Task: estimate the LDA result for MgPdBi in F-43m.
Answer: mean atomic volume 21.6 Å3/atom

Q: What does MACE-MPA-0 (machine-learned potential) give for NaCl-type ScAs?
A: The mean atomic volume is 20.7 Å3/atom.
In experiments on it, the volume is 20.39 Å³/atom (diffraction).

Task: estimate the r2SCAN result for hcp Mg in P63/mmc.
Answer: mean atomic volume 22.6 Å3/atom
Experiment gives it a volume of 23.24 Å³/atom (diffraction).

Q: What does PBE give for 3C-SiC in F-43m (+1% biaxial strain in the (001) plane)?
A: The mean atomic volume is 10.6 Å3/atom.
Experimentally, unstrained SiC (F-43m) has a volume of 10.35 Å³/atom (diffraction).

Task: estimate the optB88-vdW result for L12 ScAl3.
Answer: mean atomic volume 17.3 Å3/atom

Task: estimate the PET-OMAD-S (machine-learned potential) result for rhombohedral ordered Mg0.5Zn0.5O in R-3m (-0.8% uniaxial strain along [1-100]).
Answer: mean atomic volume 9.5 Å3/atom

Q: What does PBE+D3 give for cubic BN in F-43m (at 4 GPa)?
A: The mean atomic volume is 5.8 Å3/atom.
When BN (F-43m) at ambient pressure is measured, the volume is 5.91 Å³/atom (diffraction).

Task: estimate the PET-OMAD-S (machine-learned potential) result for hexagonal VNb3N4 in P-6m2.
Answer: mean atomic volume 10.1 Å3/atom

Task: estimate the r2SCAN result for trigonal Hf2TaC3 in P-3m1.
Answer: mean atomic volume 12.0 Å3/atom

Q: What does WC give for zinc blende AlP (+1.6% biaxial strain in the (110) plane)?
A: The mean atomic volume is 20.9 Å3/atom.

Task: estimate the SevenNet-0 (machine-learned potential) result for trigonal AuGaPAs in P3m1 (remark: doubtful: it relaxed to a cell whose proportions differ from the given one's by over 8%).
Answer: mean atomic volume 22.8 Å3/atom

Task: estimate the EAM (force field) result for omega-phase Ti (-1% uniaxial strain along [1-100]).
Answer: mean atomic volume 18.0 Å3/atom
Experimentally, unstrained Ti (P63/mmc) has a volume of 17.66 Å³/atom (diffraction).

Task: estimate the PBE result for trigonal SrSi2 in P-3m1.
Answer: mean atomic volume 23.7 Å3/atom
Experimentally, SrSi2 (P4132) has a volume of 23.26 Å³/atom (diffraction).

Q: What does WC give for hexagonal HfNbN2 in P-6m2?
A: The mean atomic volume is 11.0 Å3/atom.

Q: What does revPBE give for cubic ordered BaTe0.75S0.25 in Pm-3m?
A: The mean atomic volume is 42.8 Å3/atom.

Q: What does MACE-MPA-0 (machine-learned potential) give for cubic MgLi2 in Fd-3m?
A: The mean atomic volume is 19.9 Å3/atom.

Q: What does LDA give for cubic LiPtAl2 in Fm-3m?
A: The mean atomic volume is 13.5 Å3/atom.
Measurements on it find a volume of 13.44 Å³/atom (diffraction).

Q: What does PBEsol give for hexagonal SrZn5 in P6/mmm?
A: The mean atomic volume is 17.7 Å3/atom.
Experimentally, SrZn5 (Pnma) has a volume of 19.59 Å³/atom (diffraction).

Q: What does bond-order (force field) give for wurtzite CdSe in P63mc?
A: The mean atomic volume is 27.6 Å3/atom.
When it is measured, the volume is 28.05 Å³/atom (diffraction).

Q: What does Tersoff (force field) give for wurtzite GaN in P63mc (at 6 GPa)?
A: The mean atomic volume is 11.1 Å3/atom.
As measured, GaN (P63mc) at ambient pressure has a volume of 11.52 Å³/atom (diffraction).

Task: estimate the r2SCAN+rVV10 result for rhombohedral C in R-3m (at 4 GPa).
Answer: mean atomic volume 8.3 Å3/atom
As measured, C (Fd-3m) at ambient pressure has a volume of 5.67 Å³/atom (323 K, diffraction).

Task: estimate the r2SCAN result for cubic TaC.
Answer: mean atomic volume 11.1 Å3/atom
As measured, it has a volume of 11.04 Å³/atom (diffraction).

Task: estimate the r2SCAN result for rhombohedral W5Ti3 in R32.
Answer: mean atomic volume 16.2 Å3/atom

Task: estimate the PBEsol result for fluorite-type NiSi2 (at 20 GPa).
Answer: mean atomic volume 11.8 Å3/atom
When NiSi2 (Fm-3m) at ambient pressure is measured, the volume is 13.17 Å³/atom (diffraction).

Task: estimate the LDA result for GaAl3As4 in R3m.
Answer: mean atomic volume 22.3 Å3/atom

Q: What does PBEsol give for trigonal ordered Mg0.5Zn0.5Se in P3m1 (-1% biaxial strain in the (0001) plane)?
A: The mean atomic volume is 23.9 Å3/atom.

Task: estimate the LDA result for cubic K in Im-3m.
Answer: mean atomic volume 58.5 Å3/atom
In the lab, it shows a volume of 71.77 Å³/atom (66 K, diffraction).

Task: estimate the PBE result for C15 LaMg2 in Fd-3m.
Answer: mean atomic volume 28.3 Å3/atom
In the lab, LaMg2 (Fd-3m) shows a volume of 28.49 Å³/atom (295 K, diffraction).

Q: What does PBEsol give for wurtzite AlN in P63mc?
A: The mean atomic volume is 10.5 Å3/atom.
Experimentally, it has a volume of 10.43 Å³/atom (diffraction).

Q: What does GFN1-xTB (tight binding) give for fluorite-type CoSi2 in Fm-3m (+2% uniaxial strain along [110])?
A: The mean atomic volume is 13.8 Å3/atom.
As measured, unstrained CoSi2 (Fm-3m) has a volume of 12.87 Å³/atom (diffraction).

Task: estimate the PBE+D4 result for rock salt CaS (-2% uniaxial strain along [001]).
Answer: mean atomic volume 22.4 Å3/atom
When unstrained CaS (Fm-3m) is measured, the volume is 23.03 Å³/atom (diffraction).

Task: estimate the AM05 result for L10 PdCd.
Answer: mean atomic volume 16.5 Å3/atom
Measurements on PdCd (P4/mmm) find a volume of 16.64 Å³/atom (diffraction).